zincblende aluminum phosphide by PBE -> theoretical direct gap E_g,dir 3.093 eV [measured: smallest direct gap = 3.62 eV (experimental value from Madelung's handbook)]
InI (indium(I) iodide), freestanding sheet by PBE -> theoretical direct gap E_g,dir 2.133 eV
InAl2N3 (Cm), (010) plane strained biaxially by +1% by PBEsol -> theoretical direct gap E_g,dir 1.475 eV
KScZr2O6 (I-42m), at the lattice parameters of KScTi2O6 by PBE+U -> theoretical direct gap E_g,dir 3.670 eV